Task: estimate the GGA-PBEsol result for BeZnSeTe (P3m1).
Answer: elastic constant C13 32.37 GPa, elastic constant C33 134.8 GPa, elastic constant C44 26.97 GPa, Poisson's ratio (Hill average) 0.279, longitudinal speed of sound in a polycrystal 4.405 km/s and transverse speed of sound in a polycrystal 2.440 km/s

Task: estimate the GGA-PBE result for B2PN (P-4m2).
Answer: elastic constant C13 108.0 GPa, elastic constant C33 491.4 GPa and elastic constant C44 237.7 GPa

Task: estimate the rev-vdW-DF2 result for ScGaN2 (R-3m).
Answer: elastic constant C13 92.67 GPa, elastic constant C33 406.1 GPa, elastic constant C44 76.99 GPa, Poisson's ratio (Hill average) 0.294, longitudinal speed of sound in a polycrystal 7.719 km/s and transverse speed of sound in a polycrystal 4.168 km/s

Task: estimate the GGA-PBEsol result for zirconium nitride (P6_3/mmc).
Answer: elastic constant C13 133.8 GPa, elastic constant C33 544.6 GPa, elastic constant C44 122.8 GPa, Poisson's ratio (Hill average) 0.252, longitudinal speed of sound in a polycrystal 8.002 km/s and transverse speed of sound in a polycrystal 4.607 km/s
Measurements on ZrN (Fm-3m) find a Poisson's ratio of 0.25.

Q: What does GGA-PBEsol give for bct Sn (I4/mmm)?
A: The elastic constant C13 is 52.53 GPa, the elastic constant C33 is 76.81 GPa, the elastic constant C44 is 14.16 GPa, the Poisson's ratio (Hill average) is 0.391, the longitudinal speed of sound in a polycrystal is 3.127 km/s and the transverse speed of sound in a polycrystal is 1.321 km/s.
Experimentally, Sn (I41/amd) has a Poisson's ratio of 0.342 and a transverse speed of sound of 1.67 km/s (293 K, isotropic solid). Experimentally, Sn (phase not stated) has a longitudinal speed of sound of 3.32 km/s (plate (bulk) velocity).

Task: estimate the GGA-PBE result for NiMo (P4/mmm).
Answer: elastic constant C13 192.6 GPa, elastic constant C33 298.8 GPa, elastic constant C44 141.5 GPa, Drude plasma energy (mean over directions) 6.768 eV, Drude plasma energy (in the basal plane) 7.223 eV and Drude plasma energy (along c) 5.751 eV

Task: estimate the GGA-PBEsol result for AlB2-type tungsten diboride (P6/mmm).
Answer: elastic constant C13 278.7 GPa, elastic constant C33 410.6 GPa and elastic constant C44 146.6 GPa

Task: estimate the PBE+D3 result for Ga4Te3S (P3m1).
Answer: elastic constant C13 10.61 GPa, elastic constant C33 32.25 GPa, elastic constant C44 8.04 GPa and Poisson's ratio (Hill average) 0.259

Task: estimate the GGA-PBEsol result for Cd4SeTe3 (P-4m2) (fixed Hg4SeTe3 cell).
Answer: elastic constant C13 34.57 GPa, elastic constant C33 50.69 GPa, elastic constant C44 20.07 GPa, Poisson's ratio (Hill average) 0.340, longitudinal speed of sound in a polycrystal 3.249 km/s and transverse speed of sound in a polycrystal 1.600 km/s

Task: estimate the PBE+D3(BJ) result for yuanjiangite (AuSn).
Answer: elastic constant C13 60.72 GPa, elastic constant C33 157.3 GPa, elastic constant C44 29.70 GPa, Poisson's ratio (Hill average) 0.380, longitudinal speed of sound in a polycrystal 3.170 km/s and transverse speed of sound in a polycrystal 1.397 km/s
Experimentally, it has a Poisson's ratio of 0.3 (hexagonal, resonance).

Task: estimate the GGA-PBE result for ZnSiN2 (R3m).
Answer: elastic constant C13 80.60 GPa, elastic constant C33 338.1 GPa and elastic constant C44 78.74 GPa

Task: estimate the GGA-PBEsol result for ScAlO3 (R3c).
Answer: elastic constant C13 99.30 GPa, elastic constant C33 254.4 GPa, elastic constant C44 103.8 GPa, Poisson's ratio (Hill average) 0.270, longitudinal speed of sound in a polycrystal 8.948 km/s and transverse speed of sound in a polycrystal 5.026 km/s
When ScAlO3 (perovskite, Pnma) is measured, the longitudinal speed of sound is 10.08 km/s (isotropic aggregate) and the transverse speed of sound is 5.72 km/s (isotropic aggregate value).